Computed values

lead monosulfide [Fm-3m], same cell size and shape as PbSe | B3PW91 | calculated band-gap energy: 1.67 eV; vs experimental value: unstrained PbS (Fm-3m): band gap = 0.41 eV (bulk)
PbSnS2 [R-3m], (11-20) plane strained biaxially by +1% | DFT (LDA) | calculated band-gap energy: 0.00 eV; vs experimental value: unstrained PbSnS2 (Pnma): optical gap = 1.05 eV
AgH4GaO4 [P2/m] | r2SCAN+D3(BJ) | calculated band-gap energy: 1.34 eV
InGa3Se4 [P3m1] | PBE0 | calculated band-gap energy: 2.06 eV
cubic palladium diselenide, (110) plane strained biaxially by -1.5% | optB86b-vdW | calculated band-gap energy: 0.00 eV; vs experimental value: unstrained PdSe2 (layered pentagonal, Pbca): band gap = 0.5 eV (optical transmission and reflection)
4H-stannic sulfide | HSE06+D3(BJ) | calculated band-gap energy: 1.92 eV; vs experimental value: band gap = 2.22 eV (4-layer polytype, optical absorption)
Rb2ScAgBr6 [Fm-3m], +1.5% biaxial strain in the (111) plane | DFT-HSE06 | calculated band-gap energy: 4.11 eV
Tl2CO [P3m1] | optB86b-vdW | calculated band-gap energy: 0.00 eV